Calculated properties

| compound | space group | system | measured | theory | theoretical band gap [eV] |
|---|---|---|---|---|---|
| Nb3CuAg | I4mm | - | - | HISS | 0.0 |
| SnB2TiO6 | No. 148 | biaxially strained by +0.8% in the (11-20) plane | - | HSE | 3.2 |
| Zn3S2Te | I-4m2 | -1.5% uniaxial strain along [001], other dimensions held | - | r2SCAN-L | 1.6 |
| RbYTe2 | No. 166 | - | - | HSE | 2.1 |
| argutite (GeO2) | - | shear strain of +3% between the [001] and [110] directions | unstrained GeO2 (rutile, P42/mnm): band gap = 4.68 eV (10 K, optical absorption) | r2SCAN+D3(BJ) | 2.6 |
| ZnPt2Si2 | No. 12 | at the lattice parameters of MgPt2Si2 | - | HSE | 0.0 |
| TaMoSi | No. 63 | - | - | HSEsol+SOC | 0.0 |
| BaLaPd2 | No. 123 | - | - | WC | 0.0 |
| BaPt4Cd | No. 216 | biaxially strained by +2% in the (001) plane | - | HSE | 0.0 |
| Mg2HgZn3S6 | No. 156 | - | - | HSEsol | 2.1 |
| CdZn4O5 | R3m | +2% biaxial strain in the (0001) plane | - | DD-r2SCANH | 2.3 |
| Cd2Zn4Se4STe | No. 1 | at the lattice parameters of Mg2Zn4Se4STe | - | HSE | 2.3 |